First-principles data

Formula & Space group & Case & Method & Result & measured \\
\hline
TaInO$_4$ & Cmmm, orthorhombic & - & SCAN+rVV10 & volume 12.3 Å³/atom & TaInO4 (P2/c): volume 11.98 Å³/atom (diffraction) \\
AgTi & P-6m2, hexagonal & 3 + 3 superlattice & r²SCAN & resistivity from phonons at 300 K (in the basal plane) 53.18 μΩ cm; resistivity from phonons at 300 K (along c) 211.9 μΩ cm; electron-phonon coupling constant λ 0.594; electrons' mean free path at 300 K 3.368 nm & - \\